First-principles data

According to DFT (r2SCAN), CeIrGe (cerium iridium germanide) (space group Pnma) has an E_form of -0.93 eV/atom.

At the DFT (r2SCAN) level, Mg₂VO₃ (magnesium vanadium oxide) (space group P-3m1) shows a net magnetization of 0.00 μB per atom.

According to optB86b-vdW, BiGaO3 (space group Cm) has an E_form of -1.66 eV/atom.

At the DFT (r2SCAN) level, NaMnSb (sodium manganese antimonide) (space group P4/nmm) shows a current spin polarization along the optimal direction of 0.0 %, a max. AM spin splitting of 0.00 eV and an average altermagnetic spin splitting of 0.000 eV.

According to DFT (r2SCAN), Fe₃Co₆Si₃O₁₆ (space group C2) has a cell volume per atom of 9.8 Å³/atom.

According to DFT (r2SCAN), HgMn₄Te₄ (mercury manganese telluride) (space group I4/mmm) has a computed Eg of 1.39 eV.

At the hybrid DFT (HSE06) level, Ag₂GeS₃ (space group Cmc2₁) shows a computed Eg of 1.70 eV. Experimentally, Ag2GeS3 (Cmc21) has a band gap of 1.98 eV (optical absorption edge).

At the DFT (r2SCAN) level, Zn₂LiBO₄ (space group Pmn2₁) shows a computed minimum vertical gap between the valence and conduction bands of 3.64 eV.